Crystal  Symmetry  Case  Method  Remark  Result  measured
Ni₂Te₃O₉  P6₃/m  -  r2SCAN  -  net magnetic moment 0.00 μB per atom  -
Cu₄In₃AlO₈  P2/m  -1% uniaxial deformation along [001]  r2SCAN  -  energy relative to the unstrained cell 1.015 meV/atom; uniaxial stress, positive in tension -2.387 GPa  -
Mo5Ag2  Fmmm  -  r2SCAN  -  longest distance from Ag to its first shell of neighbours 3.243 Å  -
Pd₄Al₃Ge  R3  -  PBE  -  formation energy -0.77 eV per atom  -
cubic PbHfO₃  -  -  HSE06@PBE  -  calculated smallest direct gap 3.520 eV  PbHfO3 (perovskite, Pbam): band gap 3.4 eV (optical measurement)
ordered Si₂.₅Ge₀.₅C₂  I-4  -  PET-OMAD-S+D3(BJ) (machine-learned potential)  -  shear modulus (Hill average) 102.8 GPa; Young's modulus (Hill average) 259.5 GPa; elastic constant C11 302.4 GPa; elastic constant C12 118.1 GPa; elastic constant C13 132.7 GPa; elastic constant C33 265.6 GPa  -
ZrNbC₂  Pmmn  -  optB88-vdW  -  calculated band gap 0.00 eV  -
WVGe₂Si₂  P4mm  -  MACE-MPA-0 (machine-learned potential)  without LO-TO splitting  highest zone-center phonon frequency 310 cm⁻¹  -
C14 Be2V  P63/mmc  -  PBEsol  -  volume 9.5 Å³ per atom  -
Ga₃AlPAs₃  Amm2  +0.8% uniaxial deformation along [010]  GFN1-xTB (tight binding)  -  energy relative to the unstrained cell 0.360 meV/atom; uniaxial stress, positive in tension 0.567 GPa  -
TiTa₂NbC₄  Cm  -  PBE  -  calculated band gap 0.00 eV  -
Te₂GeO₆  P2₁/c  +1% uniaxial deformation along [001]  PBE  -  calculated smallest direct gap 3.684 eV  -
VHfS₄  P2/m  -  LDA  doubtful: it includes the strain energy of another functional's geometry  formation energy -1.28 eV per atom  -
Cr₂Tl  I4/mmm  under biaxial strain of +3% in the (001) plane  PET-MAD-S 1.6 (machine-learned potential)  -  energy relative to the unstrained cell 16.86 meV/atom; mean in-plane stress, positive in tension 6.344 GPa  -
InGa₂BP₄  P3m1  P3m1 ordering, 10% unlike pairs  PBE  -  volume 19.8 Å³ per atom  -
InGaAlN₃  Imm2  under biaxial strain of +3.6% in the (001) plane  HSE06@PBE  -  calculated smallest direct gap 2.252 eV  -
W₃MoSe₄Te₃S  Pm  -  LDA  doubtful  mean electron effective mass 0.44 electron masses  -
SrZrO₃  R3m  -  AM05  -  volume 14.2 Å³ per atom  SrZrO3 (Pnma): volume 13.79 Å³/atom (diffraction)
La₂AgZnSb₄  P-4m2  under biaxial strain of -3% in the (001) plane  RPBE  -  volume 27.1 Å³ per atom  -
SnGe6Si  Cm  +1.5% biaxial strain in the (001) plane  GFN1-xTB (tight binding)  -  volume 25.3 Å³ per atom  -
FePt₂Ni  P4/mmm  under 3 GPa pressure  r2SCAN  -  net magnetic moment 1.28 μB per atom  -
ZnInGaTe₄  C2  under biaxial strain of +3% in the (001) plane  WC  -  hole mass (harmonic mean over directions) 0.166 m_e; energy relative to the unstrained cell 11.41 meV/atom; mean in-plane stress, positive in tension 1.957 GPa  -
PbI2  -  sheet, +2% biaxial strain in its plane  PBEsol  -  lowest optical phonon at the zone centre (negative if imaginary) 58.32 cm⁻¹  -
WSe2  P63/mmc  on the lattice of WS2  rVV10  -  mean electron effective mass 0.36 electron masses  -
α-Bi  -  under 4.5 GPa pressure  LDA  doubtful  density of states within about 0.2 eV of the Fermi level 0.067 states/eV per atom  -
InGaZnO₄  R3m  -4.5% uniaxial deformation along [0001]  PBEsol  -  hole mass (harmonic mean over directions) 1.984 m_e; energy relative to the unstrained cell 13.26 meV/atom; uniaxial stress, positive in tension -7.654 GPa  -
SiGe  Pmna  +1.5% shear strain between [100] and [010]  PBE  -  energy relative to the unstrained cell 0.655 meV/atom; shear stress 0.622 GPa  -
TaMoS₄  Cm  under biaxial strain of +1.5% in the (100) plane  rSCAN  -  density of states within about 0.2 eV of the Fermi level 0.410 states/eV per atom  -
SrAg₄AsSb  R3m  -2.4% axial strain along [0001] at fixed cross-section  PBEsol  -  density of states within about 0.2 eV of the Fermi level 0.148 states/eV per atom; energy relative to the unstrained cell 3.498 meV/atom; uniaxial stress, positive in tension -2.202 GPa  -
LaB₂C₂  P4/mbm  +2% equibiaxial strain in (001), other strain components zero  PBE  -  mean distance to the nearest neighbour 1.829 Å; shortest distance from La to its first shell of neighbours 2.872 Å; longest distance from La to its first shell of neighbours 2.918 Å  -
ordered Ge₁.₅Si₁.₅N₄  C2  shear strain of +3% between the [010] and [001] directions  PET-OMAD-S (machine-learned potential)  -  energy relative to the unstrained cell 5.066 meV/atom; shear stress 5.190 GPa  -
CaSnO₂  R3m  -  PET-MAD-S 1.6 (machine-learned potential)  -  volume 16.8 Å³ per atom  -